In5AlN6 in #157 was studied in GGA-PBEsol (remark: doubtful: the gap is so narrow that the bands may be inverted), where its harmonic average of the effective mass of holes over crystal directions equals 0.130 m0.
Within GGA-PBE, antiperovskite Fe3GaC (no spin) (remark: doubtful) is found to have an electronic density of states near the Fermi level (within about 0.4 eV) of 1.203 states/eV per atom.
Within GGA-PBE, Ga6AlP2As5 in Cm is found to have a harmonic average of the effective mass of holes over crystal directions of 0.113 m0.
Within HSE06@PBE, Ca2CdSnF8 in #99 is found to have a calculated band-gap energy of 3.35 eV.
Within PET-OMat-S (machine-learned potential), Ba2ZrTiO6 in #225 (+2% biaxial strain in the (001) plane) is found to have a cell volume per atom of 14.5 Å3/atom.
Within PBE+U, VSe in #63 is found to have a maximum spin magnetic moment on a single atom of 2.600 Bohr magnetons.
Hg2Zn2S3Se in #156 was studied in r²SCAN, where its cell volume per atom equals 23.4 Å3/atom.
rutile TiO2 in P42/mnm (-3% biaxial strain in the (110) plane) was studied in GFN1-xTB (tight binding), where its strain energy per atom equals 21.20 meV atom⁻¹ and its average in-plane normal stress (+ tensile, − compressive) equals -13.14 GPa.
Within GGA-PBE, BiSb in #160 is found to have a frequency of the lowest Γ-point optical mode (negative values denote imaginary frequencies) of 89.85 1/cm.
Ga-I (-2% uniaxial strain along [010]) was studied in PW91, where its electronic density of states near the Fermi level (within about 0.2 eV) equals 0.235 states/eV per atom and its average Fermi velocity equals 7.702 10⁵ m/s.
Within GGA-PBEsol, BaZrPI in #160 (-1.6% biaxial strain in the (10-10) plane) is found to have a strain energy per atom of 3.182 meV atom⁻¹ and an average in-plane normal stress (+ tensile, − compressive) of -1.155 GPa.
WMo2N3 in Cmc21 (+0.75% biaxial strain in the (001) plane) was studied in r²SCAN, where its electronic density of states near the Fermi level (within about 0.4 eV) equals 0.450 states/eV per atom, its strain energy per atom equals 2.169 meV atom⁻¹ and its average in-plane normal stress (+ tensile, − compressive) equals 4.961 GPa.
Within PBE+rVV10L, HfSTe in P3m1 is found to have a cell volume per atom of 26.4 Å3/atom.
Within GGA-PBEsol, Mg4SSeTe2 in #156 is found to have a harmonic average of the effective mass of holes over crystal directions of 0.505 m0.
Fe3CoNi8 in #10 (+1.5% biaxial strain in the (010) plane) was studied in GGA-PBE, where its electronic density of states near the Fermi level (within about 0.4 eV) equals 0.745 states/eV per atom, its degree of spin polarisation around E_F equals -53.30 % and its maximum spin magnetic moment on a single atom equals 2.867 Bohr magnetons.
Mg2Zn2Si4P3N5 in #1 (-2% uniaxial strain along [100]) was studied in HSE, where its calculated smallest direct gap equals 2.732 eV.
InAlSb2 in #156 (-0.5% biaxial strain in the (0001) plane) was studied in WC, where its harmonic average of the effective mass of holes over crystal directions equals 0.091 m0.
zincblende ZnTe (+1.5% biaxial strain in the (001) plane) was studied in GW (G₀W₀@PBE), where its calculated smallest direct gap equals 1.791 eV. In the lab, unstrained ZnTe (cubic, F-43m) shows a band gap of 2.25 eV (300 K).
BaAg5 in #191 was studied in CHGNet 0.3.0 (machine-learned potential), where its cell volume per atom equals 23.6 Å3/atom. In the lab, it shows a volume of 21.94 Å³/atom (diffraction).
Within GGA-PBEsol, Cu2WO4 in #227 (remark: doubtful: the cell is unstable against strain in DFT) is found to have an elastic modulus C11 of 97.08 GPa, an elastic modulus C12 of 137.3 GPa and an elastic modulus C44 of 18.78 GPa.
Within GGA-PBE, HgBa2Ca2Cu3O8 in #123 is found to have a lattice constant a of 3.902 Å, a lattice parameter c of 16.28 Å, a theoretical density of 5.854 g cm⁻³, a mean nearest-neighbor separation of 2.133 Å, a minimum distance from Hg to its nearest neighbors of 2.011 Å and a distance from mercury to the furthest atom in its first coordination sphere of 2.011 Å. As measured, it has a = 3.85, c = 15.784 Å (oxygen content 8+δ).
Within PET-OMat-S (machine-learned potential), rocksalt LaS (+1% biaxial strain in the (001) plane) is found to have a strain energy per atom of 3.100 meV atom⁻¹ and an average in-plane normal stress (+ tensile, − compressive) of 1.906 GPa.
Within GGA-PBE, a sheet of Sn2SeTe (+2% biaxial strain in its plane) is found to have an ionization potential (IP) of 4.41 eV.
CaMn4O8 in #166 was studied in PW91, where its electronic density of states near the Fermi level (within about 0.4 eV) equals 0.397 states/eV per atom, its degree of spin polarisation around E_F equals -99.69 % and its maximum spin magnetic moment on a single atom equals 2.367 Bohr magnetons.